Computed values

Within LDA, trigonal Al2CaSi2 (space group P-3m1) (on the lattice of SrAl2Si2) is found to have an average DOS within approximately ±0.2 eV of the Fermi level of 0.128 states/eV per atom. PdCu2Sn (space group P-6m2) was studied in GGA-PBE, where its average DOS within approximately ±0.2 eV of the Fermi level equals 0.467 states/eV per atom and its ⟨v_F⟩ equals 7.340 10⁵ m/s. Within r²SCAN, tetragonal Ni2LaP2 (space group I4/mmm) is found to have an average DOS within approximately ±0.2 eV of the Fermi level of 0.391 states/eV per atom, a ħω_p (directional average) of 4.040 eV, a bare in-plane plasma frequency ω_p,ab of 3.875 eV, a Drude plasma energy ħω_p along the c axis of 4.353 eV, an orientationally averaged ρλ figure of merit of 15.59 10⁻¹⁶ Ω m² and a basal-plane ρλ of 17.23 10⁻¹⁶ Ω m². L21 InAu2Hf was studied in MS2, where its average DOS within approximately ±0.2 eV of the Fermi level equals 0.306 states/eV per atom. AuAg2Sn (space group P-3m1) was studied in PBEsol+D3(BJ), where its average DOS within approximately ±0.2 eV of the Fermi level equals 0.286 states/eV per atom and its ⟨v_F⟩ equals 11.53 10⁵ m/s. cubic OsTi (space group Pm-3m) (on the lattice of HfOs) was studied in GGA-PBE, where its average DOS within approximately ±0.2 eV of the Fermi level equals 0.195 states/eV per atom and its ⟨v_F⟩ equals 6.099 10⁵ m/s. Within LDA+U, trigonal TiLiO2 (space group P-3m1) is found to have an average DOS within approximately ±0.2 eV of the Fermi level of 0.335 states/eV per atom and a ⟨v_F⟩ of 4.508 10⁵ m/s. Within r²SCAN, NbRu2 (space group I4/mmm) is found to have an average DOS within approximately ±0.2 eV of the Fermi level of 0.743 states/eV per atom, a ⟨v_F⟩ of 4.638 10⁵ m/s, a ħω_p (directional average) of 5.944 eV, a bare in-plane plasma frequency ω_p,ab of 6.780 eV, a Drude plasma energy ħω_p along the c axis of 3.747 eV and an orientationally averaged ρλ figure of merit of 8.659 10⁻¹⁶ Ω m². Li (space group Fm-3m) was studied in r²SCAN, where its average DOS within approximately ±0.2 eV of the Fermi level equals 0.458 states/eV per atom, its ⟨v_F⟩ equals 8.783 10⁵ m/s, its ħω_p (directional average) equals 6.896 eV and its orientationally averaged ρλ figure of merit equals 9.601 10⁻¹⁶ Ω m². Experimentally, Li (Im-3m) has a plasma energy of 6.4 eV (Drude fit to optical data). Within GGA-PBE, epsilon-ZrH2 (space group I4/mmm) is found to have an average DOS within approximately ±0.2 eV of the Fermi level of 0.195 states/eV per atom and a ⟨v_F⟩ of 4.743 10⁵ m/s. Within r²SCAN, γ-MoC (at 15 GPa) is found to have an average DOS within approximately ±0.2 eV of the Fermi level of 0.187 states/eV per atom, a ⟨v_F⟩ of 6.089 10⁵ m/s, a ħω_p (directional average) of 4.343 eV, a bare in-plane plasma frequency ω_p,ab of 4.522 eV, a Drude plasma energy ħω_p along the c axis of 3.959 eV and an orientationally averaged ρλ figure of merit of 16.63 10⁻¹⁶ Ω m². B1 LaSb (-2% biaxial strain in the (001) plane) was studied in GGA-PBEsol (remark: doubtful), where its average DOS within approximately ±0.2 eV of the Fermi level equals 0.167 states/eV per atom. NiAgAl (space group I4mm) was studied in BLYP, where its average DOS within approximately ±0.2 eV of the Fermi level equals 0.402 states/eV per atom and its ⟨v_F⟩ equals 7.233 10⁵ m/s. cubic Laves phase Mo2Hf was studied in GGA-PBEsol, where its average DOS within approximately ±0.2 eV of the Fermi level equals 0.522 states/eV per atom, its ħω_p (directional average) equals 5.186 eV and its orientationally averaged ρλ figure of merit equals 11.46 10⁻¹⁶ Ω m². Ti2Mo3 (space group R-3m) was studied in PBE+SOC, where its average DOS within approximately ±0.2 eV of the Fermi level equals 0.931 states/eV per atom. Within r²SCAN, AgAl4 (space group I4/m) is found to have an average DOS within approximately ±0.2 eV of the Fermi level of 0.327 states/eV per atom, a ħω_p (directional average) of 9.536 eV, a bare in-plane plasma frequency ω_p,ab of 9.142 eV, a Drude plasma energy ħω_p along the c axis of 10.28 eV, an orientationally averaged ρλ figure of merit of 7.489 10⁻¹⁶ Ω m² and a basal-plane ρλ of 8.181 10⁻¹⁶ Ω m².